{"formula": "NiSi3P4", "sg": "I-42m, No. 121", "xc": "DFT-LDA", "volume [Å³/atom]": 17.1, "experimental value": "volume = 17.22 Å³/atom (diffraction)"}
{"formula": "Co3NiSi8", "sg": "R-3m, No. 166", "case": "at 5 GPa", "xc": "PW91", "volume [Å³/atom]": 12.6}
{"formula": "Cs2AgScCl6", "sg": "Fm-3m, No. 225", "xc": "GGA-PBE", "volume [Å³/atom]": 29.7}
{"formula": "Hf3ZrC2N2", "sg": "C2/m", "xc": "PET-OMat-S (machine-learned potential)", "volume [Å³/atom]": 12.2}
{"formula": "beta′-ZnAg", "xc": "GGA-PBEsol", "volume [Å³/atom]": 15.2, "experimental value": "volume = 15.72 Å³/atom (diffraction)"}
{"formula": "LiScCo4Se8", "sg": "F-43m, No. 216", "xc": "DFT-LDA", "volume [Å³/atom]": 18.4}
{"formula": "HfW2VN2", "sg": "P4mm, No. 99", "case": "at 8 GPa", "xc": "DFT-LDA", "volume [Å³/atom]": 11.4}
{"formula": "CoNi2Cu2", "sg": "R3m, No. 160", "case": "-0.5% biaxial strain in the (0001) plane", "xc": "MACE-MPA-0 (machine-learned potential)", "volume [Å³/atom]": 11.2}
{"formula": "PtPdSi", "sg": "Pm", "xc": "SevenNet-l3i5 (machine-learned potential)", "volume [Å³/atom]": 14.7}
{"formula": "CoCuAl4", "sg": "P4/mmm", "xc": "GGA-PBE", "volume [Å³/atom]": 15.6}
{"formula": "Mg2SnGeO6", "sg": "R3, No. 146", "case": "at 8 GPa", "xc": "rigid-ion Morse (force field)", "volume [Å³/atom]": 10.2}
{"formula": "La5Sn3", "sg": "P63/mcm, No. 193", "xc": "GGA-PBE", "volume [Å³/atom]": 34.5}
{"formula": "TaVO5", "sg": "Pm, No. 6", "xc": "GGA-PBE", "volume [Å³/atom]": 12.9, "experimental value": "TaVO5 (Pnma): volume = 16.19 Å³/atom (diffraction)"}
{"formula": "MnFePdNi5", "sg": "Immm", "xc": "GGA-PBEsol", "volume [Å³/atom]": 11.4}
{"formula": "Tm", "sg": "P63/mmc, No. 194", "xc": "PET-OMat-S (machine-learned potential)", "volume [Å³/atom]": 30.4, "experimental value": "volume = 30.10 Å³/atom (diffraction)"}
{"formula": "Lu2InGaO6", "sg": "P-6m2", "xc": "GGA-PBE", "volume [Å³/atom]": 13.1}
{"formula": "AlMoCo6", "sg": "P-6m2, No. 187", "case": "-0.8% biaxial strain in the (11-20) plane", "xc": "GGA-PBE", "volume [Å³/atom]": 11.4}
{"formula": "TiWN2", "sg": "R-3m, No. 166", "case": "at 4.5 GPa", "xc": "PET-OMAD-S (machine-learned potential)", "volume [Å³/atom]": 9.5}
{"formula": "InVO3", "sg": "R32", "xc": "GGA-PBE", "volume [Å³/atom]": 11.7}
{"formula": "Sn7Si", "sg": "Cm", "case": "-0.75% biaxial strain in the (001) plane", "xc": "GGA-PBEsol", "volume [Å³/atom]": 32.4}
{"formula": "InAlO3", "sg": "R32, No. 155", "xc": "PET-MAD-S 1.6 (machine-learned potential)", "volume [Å³/atom]": 10.5}
{"formula": "CoNiPCl", "sg": "P3m1, No. 156", "xc": "revPBE", "volume [Å³/atom]": 16.5}
{"formula": "SiGe2P4", "sg": "P21/m", "xc": "GGA-PBEsol", "volume [Å³/atom]": 22.4}
{"formula": "Cu3Te2", "sg": "P4mm, No. 99", "case": "+3% biaxial strain in the (001) plane", "xc": "PET-OMat-S (machine-learned potential)", "volume [Å³/atom]": 20.4}
{"formula": "HfTiGe2Si2", "sg": "C2, No. 5", "case": "-1.2% biaxial strain in the (001) plane", "xc": "MACE-MPA-0 (machine-learned potential)", "volume [Å³/atom]": 15.7}
{"formula": "PbGe", "sg": "F-43m, No. 216", "xc": "GGA-PBEsol", "volume [Å³/atom]": 31.6}
{"formula": "TiW", "sg": "Cmmm", "case": "-0.8% biaxial strain in the (010) plane", "xc": "MACE-MPA-0 (machine-learned potential)", "volume [Å³/atom]": 15.9}
{"formula": "zinc-blende SnGe", "case": "-0.5% uniaxial strain along [111]", "xc": "GFN1-xTB (tight binding)", "volume [Å³/atom]": 28.2}
{"formula": "In4TeSe2S", "sg": "P3m1, No. 156", "xc": "DFT-LDA", "volume [Å³/atom]": 28.2}
{"formula": "Li2Ni2F7", "sg": "Ima2, No. 46", "xc": "PBE+U", "volume [Å³/atom]": 11.9}
{"formula": "Ga3PAsSb", "sg": "Imm2, No. 44", "xc": "PET-MAD-S 1.6 (machine-learned potential)", "volume [Å³/atom]": 23.8}
{"formula": "cubic BaZrO3", "case": "-1% biaxial strain in the (110) plane", "xc": "rigid-ion Morse (force field)", "volume [Å³/atom]": 14.6, "experimental value": "unstrained BaZrO3 (Pm-3m): volume = 14.73 Å³/atom (diffraction)"}